DFT results

When Nb3Se [Pm-3n] (on the lattice of Nb3Te) is calculated with MS-B86bl, the density of states within about 0.2 eV of the Fermi level is 0.552 states/eV per atom. When CuN3 [I41/amd] (at 4 GPa) is calculated with DSH, the computed smallest direct gap is 2.435 eV. When CuN3 (I41/a) at ambient pressure is measured, the band gap is 4.17 eV. We ran rVV10 on Bi$_{2}$Sb$_{2}$Te$_{3}$S$_{3}$ [Pm] and found that its computed band gap is 0.00 eV. We ran r2SCAN+rVV10 on V$_{4}$SeTe$_{7}$ [P3m1] and found that its net moment is 0.33 μB/atom. We ran PBEsol+D3 on SiBr3 [R-3] and found that its volume is 31.5 Å³/atom. In the lab, SiBr3 (C2/m) shows a volume of 33.76 Å³/atom (173 K, diffraction). When NaCuNiSe2 [Cm] is calculated with r2SCAN, the density of states within about 0.4 eV of the Fermi level is 0.751 states/eV per atom. We ran LDA on Mg$_{2}$Cr$_{2}$O$_{7}$ [C2/m] (up-up-down spin configuration) and found that its computed band gap is 0.33 eV. When Hf3Co6B3Si2Ge [Fmm2] (-2.25% biaxial strain in the (001) plane, other dimensions held) is calculated with MVS, the density of states within about 0.4 eV of the Fermi level is 0.499 states/eV per atom. When Ca$_{3}$TaO$_{6}$ [C2/m] is calculated with r2SCAN, the shortest distance from Ca to its first shell of neighbours is 2.280 Å and the longest distance from Ca to its first shell of neighbours is 2.404 Å. When Ni$_{2}$In [Pnma] (uniaxial strain ∥ [001]: +0.5%) is calculated with r2SCAN, the volume is 13.6 Å³/atom. As measured, unstrained Ni2In (P63/mmc) has a volume of 13.56 Å³/atom (diffraction). We ran B3LYP on Mg$_{2}$Hg$_{2}$ZnSe$_{5}$ [Imm2] and found that its computed band gap is 1.90 eV. When SrCaMg2Zn2Ge4 [C222] (-2% uniaxial strain along [001]) is calculated with PET-OMAD-S (machine-learned potential), the volume is 20.5 Å³/atom. When Na$_{2}$La$_{2}$SbCl$_{5}$ [I4/mmm] (at p = 1 GPa) is calculated with optB88-vdW, the volume is 31.5 Å³/atom. When Zr$_{4}$RhCo$_{3}$ [P4/mmm] is calculated with r2SCAN, the density is 8.230 g/cm³, the mean distance to the nearest neighbour is 2.752 Å, the lattice constant a is 3.161 Å, the lattice constant c is 13.01 Å and the mean distance from the Zr site to its first shell of neighbours is 2.889 Å. We ran SCAN on Ca$_{2}$PdCuP$_{2}$ [P-6m2] (under biaxial strain of +2% in the (0001) plane) and found that its density of states within about 0.2 eV of the Fermi level is 0.270 states/eV per atom, its energy relative to the unstrained cell is 10.79 meV/atom and its mean in-plane stress, positive in tension is 4.665 GPa. When Sc$_{4}$SSe$_{5}$ [C2/m] (uniaxial strain ∥ [100]: +1.6%) is calculated with N12, the density of states within about 0.2 eV of the Fermi level is 0.140 states/eV per atom. We ran WC on ilmenite ZnSnO$_{3}$ and found that its computed band gap is 1.46 eV. In the lab, ZnSnO3 (R-3) shows a band gap of 3.7 eV (powder, optical absorption). We ran r2SCAN on Ag$_{2}$PtI$_{3}$Br [Amm2] (at the lattice parameters of K$_{2}$PtI$_{3}$Br) (remark: without LO-TO splitting) and found that its top optical phonon is 227 cm-1. When Ru$_{3}$Co$_{4}$Ag [Cm] is calculated with PET-OMat-S (machine-learned potential), the shear modulus (Hill average) is 84.23 GPa, the Young's modulus (Hill average) is 220.1 GPa, the Poisson's ratio (Hill average) is 0.306, the longitudinal speed of sound in a polycrystal is 5.383 km/s, the transverse speed of sound in a polycrystal is 2.845 km/s and the elastic Debye temperature is 403.7 K. We ran MACE-MPA-0 (machine-learned potential) on RbCuGe$_{2}$ [P4$_{2}$/mmc] and found that its energy of formation is 0.53 eV/atom. We ran HSE06+D3 on C$_{22}$H$_{24}$S$_{2}$ [P-1] and found that its longest distance from S to its first shell of neighbours is 1.734 Å. When PbCu2TiS4 [I222] (at 3 GPa) is calculated with r2SCAN, the volume is 19.7 Å³/atom. We ran SevenNet-l3i5 (machine-learned potential) on Ti3Fe4Sn [P4/mmm] (remark: without LO-TO splitting) and found that its top optical phonon is 311 cm-1. When MgFePd$_{6}$ [Fmm2] is calculated with r2SCAN, the volume is 14.8 Å³/atom.